Calculated properties

formula	symmetry	system	experiment	method	calculated electronic band gap [eV]
SiP	R3m	sheet, 2 layers	bulk SiP (Cmc21): band gap = 1.71 eV	HLE17	1.76